According to PET-OMat-S (machine-learned potential), Ga4AlP2As3 (R3m) has an elastic stiffness c44 of 37.08 GPa, a ν (Hill average) of 0.239, an empirically predicted hardness HV of 6.300 GPa, a polycrystalline longitudinal sound velocity of 5.282 km s⁻¹, an aggregate shear-wave velocity VS of 3.093 km s⁻¹ and a θD from elastic constants of 361.3 K.
In experiments on HgTe (F-43m), the Poisson's ratio is 0.344 (isotropic average of measured elastic constants), the longitudinal speed of sound is 2.76 km/s (298 K) and the Debye temperature is 147.5 K (calorimetric, limit T to 0 K). According to PET-OMat-S (machine-learned potential), cinnabar-type mercuric telluride has an elastic stiffness c44 of 11.56 GPa, a ν (Hill average) of 0.215, a polycrystalline longitudinal sound velocity of 1.681 km s⁻¹, an aggregate shear-wave velocity VS of 1.013 km s⁻¹ and a θD from elastic constants of 103.1 K.
At the DFT (PBE) level, L12 Ni3Pt (Pm-3m) shows an elastic stiffness c44 of 122.7 GPa, a maximum local spin moment of 0.729 Bohr magnetons, a ν (Hill average) of 0.306, a polycrystalline longitudinal sound velocity of 5.079 km s⁻¹, an aggregate shear-wave velocity VS of 2.687 km s⁻¹ and a θD from elastic constants of 388.3 K.
According to PET-OMAD-S (machine-learned potential), ZnSnSeTe (R3m, #160) has an elastic stiffness c44 of 20.97 GPa, a ν (Hill average) of 0.324, a polycrystalline longitudinal sound velocity of 3.351 km s⁻¹, an aggregate shear-wave velocity VS of 1.711 km s⁻¹ and a θD from elastic constants of 197.1 K.
According to MACE-MPA-0 (machine-learned potential), YScTi2O6 (yttrium scandium titanium oxide) (P-3m1, #164) has an elastic stiffness c44 of 67.59 GPa, a ν (Hill average) of 0.360, a polycrystalline longitudinal sound velocity of 7.505 km s⁻¹, an aggregate shear-wave velocity VS of 3.508 km s⁻¹ and a θD from elastic constants of 509.4 K.
According to SevenNet-0 (machine-learned potential), CoPt2Ni2Si4 (P3m1) has an elastic stiffness c44 of 4.48 GPa and a ν (Hill average) of 0.444.
According to MACE-MPA-0 (machine-learned potential), InAlO3 (indium aluminum oxide) (R32, #155) has an elastic stiffness c44 of 79.93 GPa.
According to MACE-MPA-0 (machine-learned potential), Ba3Bi2O6 (barium bismuth oxide) (I4/mmm, #139) (same cell size and shape as Ba3In2O6) has an elastic stiffness c44 of 29.97 GPa, a ν (Hill average) of 0.305, a polycrystalline longitudinal sound velocity of 4.607 km s⁻¹, an aggregate shear-wave velocity VS of 2.438 km s⁻¹ and a θD from elastic constants of 309.0 K.